Q: What does DFT-r2SCAN give for 3C-SiC (space group F-43m) (+1% uniaxial strain along [110])?
A: The theoretical band gap is 1.65 eV.
Measurements on unstrained SiC (3C, F-43m) find a band gap of 2.36 eV (approximate).

Q: What does DFT-HSE06 give for zinc-blende ZnS (space group F-43m)?
A: The theoretical band gap is 3.47 eV.
In experiments on it, the band gap is 3.8 eV (cubic, single crystal).

Task: estimate the HSE06@PBE result for Ga2YN3 (space group I-4m2).
Answer: theoretical band gap 2.22 eV

Task: estimate the HSE06@PBE result for β-cristobalite SiO2 (space group I-42d).
Answer: theoretical band gap 7.72 eV
Experiment gives SiO2 (amorphous, fused silica) a band gap of 9.0 eV (298 K).

Q: What does PW91 give for Ti4CN3 (space group P4/mmm)?
A: The theoretical band gap is 0.00 eV.

Task: estimate the HSE06@PBE result for rutile SnO2 (space group P42/mnm) (uniaxial strain ε = +0.5% along [001]).
Answer: theoretical band gap 2.69 eV
In the lab, SnO2 (P42/mnm) shows a band gap of 3.5 eV (n-type electrode).

Q: What does DFT-HSE06 give for In2AlPAs2 (space group I-4m2) (in the In2GaPAs2 lattice)?
A: The theoretical band gap is 1.51 eV.

Q: What does HSE06@PBE give for cubic CdS (space group F-43m) (uniaxial strain ε = +2.4% along [111])?
A: The theoretical band gap is 1.95 eV.
When unstrained CdS (sphalerite, F-43m) is measured, the band gap is 2.4 eV.

Task: estimate the HSE06@PBE result for HgCdS2 (space group P3m1) (on the lattice of HgZnS2).
Answer: theoretical band gap 1.38 eV

Q: What does DFT-PBEsol give for HfTa2CN2 (space group P3m1) (on the lattice of HfZr2CN2)?
A: The theoretical band gap is 0.00 eV.

Q: What does DFT-PBE give for omega-Ti?
A: The theoretical band gap is 0.00 eV.
Experimentally, Ti (P63/mmc) has a band gap of 0 eV (a metal, no gap).

Task: estimate the AM05 result for Ag3Sn intermetallic (space group Pm-3m).
Answer: theoretical band gap 0.00 eV
In experiments on Ag3Sn (Pmmn), the band gap is 0 eV (a metal, no gap).

Task: estimate the DFT-PBEsol result for rubidium silver bismuth chloride (Rb2AgBiCl6) (space group Fm-3m).
Answer: theoretical band gap 1.57 eV

Task: estimate the MS2 result for cubic BP.
Answer: theoretical band gap 1.68 eV
Measurements on it find a band gap of 2.0 eV (zinc blende).

Task: estimate the PW91 result for tungsten molybdenum germanide (WMoGe) (space group P3m1).
Answer: theoretical band gap 0.00 eV

Task: estimate the DFT-PBEsol result for AlRh intermetallic (space group P3m1).
Answer: theoretical band gap 0.00 eV

Q: What does GW (G₀W₀@PBE) give for cubic CdTe ((001) biaxial strain, ε_∥ = +1.5%, ε_⊥ = 0)?
A: The theoretical band gap is 1.24 eV.
In the lab, unstrained CdTe (sphalerite, F-43m) shows a band gap of 1.5 eV (at Γ).

Task: estimate the DFT-PBEsol result for GaBNP (space group P3m1) (-3% biaxial strain in the (0001) plane).
Answer: theoretical band gap 0.44 eV

Task: estimate the optB86b-vdW result for AlTiCN (space group P3m1) (in the AlWCN lattice).
Answer: theoretical band gap 0.98 eV

Task: estimate the DFT-PBEsol result for rock-salt CsH (space group Fm-3m).
Answer: theoretical band gap 2.05 eV
In the lab, it shows a band gap of 4.4 eV (at zero pressure).

Task: estimate the GW (G₀W₀@LDA) result for rock-salt SrS (space group Fm-3m).
Answer: theoretical band gap 4.11 eV
As measured, it has a band gap of 4.32 eV (an indirect gap, at an unstated temperature).

Q: What does DFT (LDA) give for K2Li2TeS (space group Imma)?
A: The theoretical band gap is 2.69 eV.

Task: estimate the DFT-r2SCAN result for rock-salt GeS (space group Fm-3m).
Answer: theoretical band gap 0.00 eV
Measurements on GeS (orthorhombic, Pnma) find a band gap of 1.8 eV.

Task: estimate the GW (G₀W₀@PBE) result for indium gallium aluminum phosphide (InGaAlP3) (space group P3m1) (uniaxial strain ε = +1.6% along [0001]).
Answer: theoretical band gap 1.80 eV

Task: estimate the DFT (LDA) result for AlBN2 (space group P-4m2) (under +1.5% shear between [001] and [100]).
Answer: theoretical band gap 2.55 eV

Task: estimate the PBE0 result for rock-salt LiCl (space group Fm-3m).
Answer: theoretical band gap 8.66 eV
When it is measured, the band gap is 9.4 eV (rock salt, mostly low-temperature values).

Task: estimate the GW (G₀W₀@PBE) result for potassium bromide (KBr) (space group Fm-3m) (in the RbBr lattice).
Answer: theoretical band gap 6.82 eV
Experimentally, unstrained KBr (Fm-3m) has a band gap of 7.4 eV.

Task: estimate the DFT-r2SCAN result for GaAl2PN4 (space group I-42m).
Answer: theoretical band gap 0.00 eV

Task: estimate the optB88-vdW result for cubic BAs (space group F-43m) (-2.25% strain along [110], no Poisson relaxation).
Answer: theoretical band gap 1.20 eV
Experimentally, unstrained BAs (zincblende, F-43m) has a band gap of 1.83 eV (single crystal, UV-Vis transmission).

Q: What does DFT-r2SCAN give for InGaN2 (space group R3m)?
A: The theoretical band gap is 0.56 eV.
As measured, In0.5Ga0.5N (alloy, wurtzite, P63mc) has a band gap of 1.75 eV (film, 295 K, optical absorption).

Q: What does revTPSS give for Y2PS (space group P4/mmm)?
A: The theoretical band gap is 0.00 eV.

Q: What does HSE06@PBE give for PbFI (space group P4/nmm)?
A: The theoretical band gap is 2.62 eV.